DFT results

We ran DFT-r2SCAN on rhombohedral Li3Ni4O7 in R3 and found that its E_f is -1.49 eV per atom.
When orthorhombic FeO in Cccm is calculated with r2SCAN+U, the volume is 12.2 A^3/atom. Experimentally, FeO (R-3m) has a volume of 10.04 Å³/atom (12 K, diffraction).